Calculated properties

tetragonal CuIn₃ in P4/mmm, constrained to the AgIn₃ lattice by DFT (PBEsol) → Fermi velocity averaged over the Fermi surface 9.002 10⁵ m/s
GeRhSnTe₆V, two-dimensional structure by r2SCAN meta-GGA → net magnetic moment μ 0.20 μB/atom
hexagonal Ba₂CuTe₃ in P6̄ by PBE+D3(BJ) → cell volume per atom 47.5 Å³ per atom
tetragonal Co₂RuTa in P4/mmm by RPBE → cell volume per atom 13.2 Å³ per atom
rhombohedral NiO₆Ti₂Zn in R3 by PET-OMat-S (machine-learned potential) → compression modulus 172 GPa
orthorhombic CoFe₂Pd in Pmmm by RPBE → electronic DOS in a window of about ±0.2 eV centered on the Fermi energy 0.977 states/eV per atom, Fermi velocity averaged over the Fermi surface 3.042 10⁵ m/s, spin polarisation near the Fermi level -71.28 %, highest spin moment of any atom 2.802 Bohr magnetons
α-stannous sulfide in Pnma by HSE06 hybrid DFT → computed VBM–CBM gap 1.26 eV; vs observed: band gap 1.01 eV (powder, diffuse reflectance spectroscopy)
β-disodium disulfide, -1.5% (112̄0) biaxial strain by SCAN → computed direct band gap 1.680 eV
orthorhombic lithium bisulfide in Ama2, +6.75% [001]/[010] shear strain by r2SCAN meta-GGA → strain energy per atom 5.345 meV atom⁻¹, tangential stress 1.618 GPa
orthorhombic GeO₈SiTi₂ in Imm2, -3% (001) biaxial strain by DFT (PBEsol) → strain energy per atom 21.76 meV atom⁻¹, mean in-plane stress (negative in compression) -12.83 GPa
rhombohedral I₃Li₂ in R3̄c, 8 GPa by DFT-LDA → cell volume per atom 22.3 Å³ per atom
rhombohedral AlSbSeTe₂ in R3m by DFT-LDA → enthalpy of formation -0.34 eV per atom
orthorhombic CdSSeZn in Pmm2, under uniaxial strain of +1.2% in the [010] direction by Stillinger-Weber (force field) → strain energy per atom 1.053 meV atom⁻¹, axial stress under uniaxial loading (tensile positive) 1.184 GPa
rhombohedral Li₂O₈Pd₃S in R3̄m by SevenNet-l3i5 (machine-learned potential) → softest optical mode frequency at q = 0 (negative if unstable) -203.4 cm⁻¹
tetragonal O₆Sc₂SrZr in P4/mmm by SevenNet-0+D3(BJ) (machine-learned potential) → softest optical mode frequency at q = 0 (negative if unstable) -296.9 cm⁻¹
orthorhombic Ba₂O₉SrTi₃ in Pmm2 by DFT (PBE) → a 3.964 Å, cell parameter along the b axis 11.89 Å, cell parameter along the c axis 4.135 Å, crystal density 5.536 g/cm3, nearest-neighbor distance averaged over all atoms 2.075 Å, distance from barium to the closest atom in its first coordination shell 2.793 Å